Within r2SCAN, orthorhombic Sr-Sn compound Sr3Sn5 in Cmcm is found to have a cell parameter a of 10.73 angstrom, a b of 8.682 angstrom and a lattice parameter c of 10.91 angstrom. As measured, it has a = 10.644, b = 8.588, c = 10.895 Å (structure refinement, on the paper's own axes).
Within HSE06, an isolated sheet of Hf2SnSe6 (hafnium tin selenide) is found to have a cell parameter a of 6.579 angstrom and a thickness between the outermost atoms of 3.128 angstrom.
Within r2SCAN, rhombohedral Y-In compound Y3In4 in R-3 is found to have a cell parameter a of 14.08 angstrom and a lattice parameter c of 6.400 angstrom.
A B dopant on an Al site in tetragonal InGa2AlSb4 (indium gallium aluminum antimonide) in I-42m (1 out of 5) was studied in r2SCAN, where its cell parameter a equals 6.201 angstrom, its lattice parameter c equals 12.38 angstrom, its avg. dopant–NN distance (4 neighbors) equals 2.348 angstrom and its volumetric strain based on volume per atom equals -2.357 %.
Within r2SCAN, cubic YTiF6 (yttrium titanium fluoride) in Fm-3m is found to have a cell parameter a of 8.278 angstrom, a mass per unit volume of 2.936 g cm⁻³, a mean nearest-neighbour (NN) spacing of 1.991 angstrom and a shortest interatomic distance of 1.965 angstrom.
Within HSE06, a Zr dopant on a Mo site (site 1 of 2) in beta-magnesium molybdate in C2/m (1 out of 4) is found to have a cell parameter a of 10.48 angstrom, a b of 9.369 angstrom, a lattice parameter c of 7.190 angstrom, an avg. dopant–NN distance (4 neighbors) of 1.997 angstrom and a volumetric strain based on volume per atom of 3.025 %.
A Mo dopant on a Hf site in hexagonal Hf-Ni-Al compound Hf2NiAl3 in P6_3/mmc (1 out of 12) was studied in r2SCAN, where its cell parameter a equals 5.204 angstrom, its lattice parameter c equals 8.111 angstrom, its avg. dopant–NN distance (16 neighbors) equals 3.009 angstrom and its volumetric strain based on volume per atom equals -1.323 %.
Within r2SCAN, tetragonal Sn3GeSi2 in I-4m2 is found to have a cell parameter a of 4.285 angstrom and a lattice parameter c of 18.11 angstrom.